Simulation summary

- Cu3PSe3S (Pmn2_1, orthorhombic): HSE06 hybrid DFT calculated minimum direct band gap 1.41 eV, bandgap calculated with spin–orbit coupling (SOC) 1.35 eV
- EuAl (Pmmn): r2SCAN meta-GGA average volume per atom 27 Å³/atom
- Mo6CuZn3N2 (R32): r2SCAN meta-GGA G 119 GPa, Young's modulus 307 GPa
- Nb16Li13O32 (P-3m1, trigonal): r2SCAN meta-GGA average volume per atom 10 Å³/atom
- Ti9O2N8 (P-1): r2SCAN meta-GGA average volume per atom 10 Å³/atom
- HfSe3 (P21/m), (102) surface: r²SCAN+rVV10 surface energy 0.3 J m⁻²
- Ta2TlNaO7 (Imma, orthorhombic): G0W0@r²SCAN calculated G₀W₀ quasiparticle band gap 2.77 eV
- CdFrAs (P4/nmm, tetragonal): G0W0 with spin-orbit coupling calculated energy band gap 0.7 eV
- Sr4Be4(PO4)4(OH)3F (P1): a search for surface states (r²SCAN) (remark: may differ on a face or cut of like energy) calculated energy range of the band gap covered by surface states 1.28 eV, calculated extension of filled surface states into the gap from the valence band edge 0.62 eV, calculated extent of unoccupied surface states into the band gap 0.66 eV
- Zr8C2N (C2/m, monoclinic): r²SCAN+rVV10 formation energy from the elements -0.7 eV atom⁻¹
- Hf5Ca12GeO24 (P2/m, monoclinic), (13-1) face: r2SCAN meta-GGA surface energy 1.1 J m⁻²
- Ga8Ge (Fmmm, orthorhombic): r²SCAN+rVV10 magnetic moment 0.0 Bohr magnetons per atom
- Be4CdTe5 (Cmc2_1, orthorhombic), (110) face: r²SCAN+rVV10 surface energy 0.5 J m⁻²
- L10 FePt (P4/mmm): r2SCAN meta-GGA maximum local moment m_max 3.29 Bohr magnetons, spontaneous magnetization 1.49 T, abs((N_↑ − N_↓)/(N_↑ + N_↓)) at EF 56 %, min(E_non-FM) − EFM 24 meV per magnetic atom; vs experimental value: ordered moment = 2.8 μB (for Fe, by neutron diffraction, on a bulk sample), net moment = 1.7 μB/atom
- AlInAu2S4 (I-42m, tetragonal): r²SCAN+rVV10 formation energy from the elements -0.5 eV atom⁻¹
- Pd2LiO4 (I4_1/amd, tetragonal): r2SCAN meta-GGA mass density 5.90 g cm⁻³, E_compound − E_competing phases 71 meV per atom, E_coh per atom 3.87 eV atom⁻¹, DOS at the Fermi level 0.47 per eV per atom